With MACE-MPA-0 (machine-learned potential), we obtain for MgHfO3 (space group C2/m, monoclinic) a Debye characteristic temperature from elastic data of 403.6 K. Calculations on GeAlAsSe(110) surface (space group P4/mmm, tetragonal) (5.5 Å thick layer) with DFT (PBE) yield a surface energy γ of 0.16 J/m^2. Calculations on ordered AlP0.5As0.5(11-20) surface (space group R3m, rhombohedral) (7.9 Å thick layer) with DFT-LDA yield an ionization potential (IP) of 5.73 eV. With MACE-MPA-0 (machine-learned potential), we obtain for Ni2TlSe2 (space group I4/mmm, tetragonal) a cell volume per atom of 20.2 Å3/atom. Experiment gives it a volume of 20.28 Å³/atom (diffraction). With PET-OMAD-S (machine-learned potential), we obtain for C14 TaCo2(10-10) surface (4.1 Å thick layer) a surface energy γ of 2.92 J/m^2. With DFT (PBE), we obtain for a (010) film of Ga2Se3 (≈12-Å-thick layer) an ionization potential (IP) of 5.45 eV. With DFT (PBEsol), we obtain for a neutral Ta monovacancy in Li2TaNbO6 (space group R3, rhombohedral) (40-atom host supercell) a total spin moment per cell of 5 μ_B and a highest spin moment of any atom of 0.792 μ_B. Calculations on HfSnSeS3 (space group C2/m, monoclinic) with PET-OMat-S+D3(BJ) (machine-learned potential) yield a cell volume per atom of 23.0 Å3/atom. With PET-MAD-S 1.6+D3(BJ) (machine-learned potential), we obtain for an As atom occupying a P lattice site in zinc blende AlP (space group F-43m, cubic) (1 in every 27 substituted) a substitution energy of 0.29 eV. With DFT (PBEsol), we obtain for a (001) film of TaC (thickness of about 11 Å, with substitution of the outermost Ta by Nb) a mean nearest-neighbour distance of 2.173 Å, a thickness excluding van der Waals radii of 8.986 Å and a nearest-neighbor distance between a substituted site and the rest of the film of 2.097 Å. With DFT-LDA, we obtain for a sheet of 2H-PbI2 (space group P-3m1) (1 layer) (remark: doubtful: it includes the strain energy of another functional's geometry) an E_f of -0.91 eV/atom. With DFT (PBEsol), we obtain for a sheet of ordered GeTe0.5S0.5 (remark: doubtful: it includes the strain energy of another functional's geometry) an E_mix (reference: GeS and GeTe sheets of the same type) of 23.80 meV per atom.